First-principles data

Crystal, Symmetry, Case, Functional, Remark, Result, experiment
Au-Ag compound AuAg4, "I4/m, no. 87", at 5 GPa, PBEsol, without LO-TO splitting, top optical phonon 174 cm⁻¹, -
Fr-Rb-Ag-Bi compound FrRb2Ag3Bi2, "R-3m, no. 166", -, rev-vdW-DF2, -, volume 35.6 Å³ per atom, -
zirconium titanium silver nitride ZrTi2AgN, "P4/mmm, no. 123", +1% uniaxial strain along [110], HSE06, -, "density of states within about 0.2 eV of the Fermi level 0.456 states/eV per atom; energy relative to the unstrained cell 1.141 meV/atom; uniaxial stress, positive in tension 2.582 GPa", -
tin telluride SnTe, "Cmc2_1, no. 36", -, r2SCAN+rVV10, -, density 6.328 g/cm³; mean distance to the nearest neighbour 2.928 Å; lattice constant a 4.476 Å; lattice constant b 12.35 Å; lattice constant c 4.675 Å; mean distance from the Sn site to its 4 nearest neighbours 3.110 Å, "SnTe (cubic, Fm-3m): density = 6.45 g/cm³"
ReWSe2Te2, P3m1, -, r2SCAN+rVV10, -, energy of formation -0.14 eV per atom, -
lanthanum ruthenium antimonide La3RuSb, "Pm-3m, no. 221", -, PBEsol, -, elastic Debye temperature 198.7 K, -
Mg4ZnSe5, I4/m, -, r2SCAN+D3(BJ), -, lowest optical phonon at the zone centre (negative if imaginary) 10.61 cm⁻¹; mean electronic relative permittivity 6.585; long-wavelength refractive index (mean over directions) 2.566, -
RbKBi2F8, C2/m, -, r2SCAN, without LO-TO splitting, top optical phonon 428 cm⁻¹, -
indium gallium aluminum arsenide In2Ga2AlAs5, "Imm2, no. 44", -, BLYP, -, theoretical band gap 0.20 eV, -
Al2PSb, P-4m2, -2% biaxial strain in the (110) plane, PBEsol, -, "energy relative to the unstrained cell 6.461 meV/atom; mean in-plane stress, positive in tension -2.133 GPa", -
calcium indium fluoride CaInF6, "Fm-3m, no. 225", -, PET-MAD-S 1.6 (machine-learned potential), -, shear modulus (Hill average) 19.00 GPa; Young's modulus (Hill average) 51.20 GPa; elastic constant C11 135.3 GPa; elastic constant C12 16.23 GPa; elastic constant C44 6.58 GPa; Poisson's ratio (Hill average) 0.347, -
magnesium beryllium selenide Mg2BeSe3, "Cc, no. 9", on the lattice of Mg2BeS3, MACE-MPA-0 (machine-learned potential), -, lowest optical phonon at the zone centre (negative if imaginary) 44.31 cm⁻¹, -
Ba4 Ge1 S4 Se4 Si1, "Pm, no. 6", -, r2SCAN, -, lattice constant a 6.979 Å; lattice constant b 6.880 Å; lattice constant c 9.049 Å; density 4.413 g/cm³; mean distance to the nearest neighbour 2.506 Å; β of the conventional cell 108.7 °, -
O1 S2 Sr3, "P-3m1, no. 164", -, mBEEF, -, hole mass (harmonic mean over directions) 0.692 m_e, -
Mg-Sc-Fe compound Mg3Sc2Fe, "P4/mmm, no. 123", -, LAK, -, density of states within about 0.2 eV of the Fermi level 0.365 states/eV per atom, -
seifertite (SiO2), Pbcn, -, GW (G₀W₀@PBE), -, theoretical smallest direct gap 8.279 eV, "SiO2 (P42/mnm): optical gap = 8.75 eV (single crystal, 290 K, optical absorption threshold)"